{"formula": "tetragonal CrNiF6", "sg": "I4/m", "xc": "HSE", "calculated band gap [eV]": 2.74}
{"formula": "otavite (CdCO3)", "sg": "R-3c", "xc": "r2SCANh", "calculated band gap [eV]": 4.46}
{"formula": "As2Se6S6", "sg": "R32", "xc": "HSE", "calculated band gap [eV]": 2.07}
{"formula": "TaVF7", "sg": "Cmcm", "xc": "r2SCAN+U", "calculated band gap [eV]": 0.91}
{"formula": "tetragonal PdFr2Br4", "sg": "I4/mmm", "xc": "r2SCAN+rVV10", "calculated band gap [eV]": 1.71}
{"formula": "tetragonal VLiN", "sg": "P4/nmm", "xc": "r²SCAN", "calculated band gap [eV]": 0.00}
{"formula": "monoclinic CuAgCs2O2", "sg": "C2/m", "xc": "HSE", "calculated band gap [eV]": 2.31}
{"formula": "SrCaBr4", "sg": "P2/c", "xc": "optB86b-vdW", "calculated band gap [eV]": 4.56}
{"formula": "wurtzite LiF", "observed": "LiF (Fm-3m): band gap = 14.2 eV", "xc": "r²SCAN", "calculated band gap [eV]": 8.58}
{"formula": "monoclinic BeCN2", "sg": "P21/c", "xc": "HSE", "calculated band gap [eV]": 2.76}
{"formula": "RbNaMgO2", "sg": "C2/c", "xc": "HSE", "calculated band gap [eV]": 4.26}
{"formula": "tetragonal WLi4O5", "sg": "I4/m", "observed": "WLi4O5 (P-1): optical gap = 4.12 eV (powder, absorption onset in UV-Vis diffuse reflectance)", "xc": "r²SCAN", "calculated band gap [eV]": 3.00}
{"formula": "tetragonal GaKH4", "sg": "I41/amd", "xc": "HSE", "calculated band gap [eV]": 5.26}
{"formula": "tetragonal ordered Rb0.5K1.5O", "sg": "P-4m2", "case": "start: r²SCAN", "xc": "GW (G0W0@r2SCAN)", "calculated band gap [eV]": 3.36}
{"formula": "ErIrSb", "sg": "F-43m", "xc": "r2SCAN+rVV10", "remark": "4f levels left out", "calculated band gap [eV]": 0.00}
{"formula": "orthorhombic CaSrSi", "sg": "Pnma", "xc": "HSE", "calculated band gap [eV]": 0.85}
{"formula": "rhombohedral CsZn2BO3Cl2", "sg": "R32", "xc": "HSE", "calculated band gap [eV]": 5.57}
{"formula": "claudetite II (As2O3)", "sg": "P21/c", "observed": "band gap = 4.0 eV (monoclinic)", "xc": "HSE", "calculated band gap [eV]": 4.51}
{"formula": "tetragonal PdRb2ICl5", "sg": "I4mm", "xc": "HSE", "calculated band gap [eV]": 1.61}
{"formula": "rhombohedral RuCrMg2O6", "sg": "R3", "xc": "r²SCAN", "calculated band gap [eV]": 0.67}
{"formula": "monoclinic Ni3Cu2Na5O10", "sg": "C2/m", "xc": "r2SCAN+U", "calculated band gap [eV]": 0.50}
{"formula": "orthorhombic Pt3Tl2S4", "sg": "Fmmm", "xc": "HSE", "calculated band gap [eV]": 1.28}
{"formula": "tetragonal AgNaI2", "sg": "I41/amd", "xc": "DD-RSH-CAM with spin-orbit coupling", "calculated band gap [eV]": 3.93}
{"formula": "trigonal Al3Pt2Ni", "sg": "P-3m1", "xc": "r²SCAN", "calculated band gap [eV]": 0.00}